Task: estimate the r²SCAN result for Ge3 Mn5 N14 Zn6 (P3).
Answer: volume 11.3 Å³ per atom

Q: What does GGA-PBEsol give for Mg4HfSn(CN2)2N4 (P2/m)?
A: The volume is 10.9 Å³ per atom.

Task: estimate the GGA-PBEsol result for Hf2TlC (P63/mmc).
Answer: resistivity at 300 K of a square wire 8 nm wide 18.9 μΩ cm

Q: What does DD-r2SCANH with spin-orbit coupling give for Cd1 O4 Sc2 (Pnma)?
A: The excess of the least direct gap over the band gap by DD-r2SCANH is 0.00 eV.

Q: What does HSE give for Fe5 Ge5 Li3 Ta3 W2 (C2)?
A: The calculated band gap is 1.13 eV.

Q: What does r²SCAN give for Sr2Ca3Si5 (Cmcm)?
A: The formation energy is -0.57 eV per atom.

Q: What does Boltzmann equation in r2SCAN+U give for B4 Cr1 N1 O6 (F-43m) (temperature: 300, grain: 20) (remark: without scattering by spins)?
A: The mean lattice thermal conductivity at 300 K by the Boltzmann equation in r2SCAN+U is 107.01 W/(m K), the lattice thermal conductivity in its worst direction at 300 K by the Boltzmann equation in r2SCAN+U is 107.01 W/(m K), the ratio of the best direction's lattice thermal conductivity to the worst's at 300 K by the Boltzmann equation in r2SCAN+U is 1.00 and the mean lattice thermal conductivity in r2SCAN+U at 300 K in grains of 20 nm is 14.0 W/(m K).

Task: estimate the r²SCAN result for the (1 0 0) facet of Pt1 Sb3 Th1 (Pbcm).
Answer: surface energy 0.68 J/m²

Q: What does HSEsol give for ScAlO3 (R3m)?
A: The volume is 10.2 Å³ per atom.
In experiments on ScAlO3 (Pnma), the volume is 9.30 Å³/atom (diffraction).

Task: estimate the r2SCAN+rVV10 result for the (1 1 4) facet of Au2 Cd2 Cs1 (I4/mmm).
Answer: surface energy 0.54 J/m²

Q: What does r2SCAN+rVV10 give for the (3 3 1) facet of Ag1 Li1 Mg1 Si1 (F-43m)?
A: The surface energy is 0.80 J/m².

Task: estimate the HSE result for Ge2 K2 O3 (I213).
Answer: calculated least direct gap 2.51 eV and calculated band gap with spin-orbit coupling 2.43 eV

Q: What does r²SCAN give for Bi1 Cl6 Sc1 (P-31c)?
A: The shear modulus is 4 GPa and the Young's modulus is 10 GPa.

Task: estimate the r²SCAN result for the (010) surface of Ge3Te5S (Cc).
Answer: surface energy 0.32 J/m²

Q: What does G0W0 with spin-orbit coupling give for cinnabar HgTe (P3121)?
A: The calculated band gap is 0.94 eV.
When HgTe (zincblende, F-43m) is measured, the band gap is 0.0 eV (298 K, zero-gap, direct).

Task: estimate the HSE result for F11 Ga3 N2 O2 (C2/c).
Answer: calculated band gap 5.13 eV

Q: What does r²SCAN give for Pd1 Si64 (P-43m)?
A: The calculated band gap is 0.73 eV.

Task: estimate the r²SCAN result for half-Heusler TaCoSn.
Answer: net magnetic moment 0.00 μB per atom

Task: estimate the r²SCAN result for Al2 Gd1 O6 Y1 (Pmn21).
Answer: density 6.40 g/cm³, energy above competing phases 2 meV/atom and cohesive energy 6.84 eV/atom

Q: What does r2SCANh give for C2 F21 Hf6 N4 Rb1 (C2/m)?
A: The calculated least direct gap is 4.74 eV, the calculated band gap with spin-orbit coupling is 4.69 eV, the density is 4.94 g/cm³ and the energy above competing phases is 44 meV/atom.

Q: What does HSE give for Ca1 P1 S1 Y1 (R3m)?
A: The calculated band gap is 1.20 eV.

Task: estimate the the bands' velocities (r2SCAN, with PBEsol's spin-orbit correction) result for Hf4InGaC2 (P-6m2) (spin-orbit: if heavy).
Answer: plasma energy in r2SCAN, with any correction for spin-orbit coupling 4.06 eV

Q: What does a switching path (energies and Berry phases in r2SCAN) give for Al8 Li4 N16 Nb3 V1 (P21)?
A: The ideal switching field is 19.0 MV/cm.

Task: estimate the r²SCAN result for Sr2AgInP2H2 (Pccm).
Answer: formation energy -0.65 eV per atom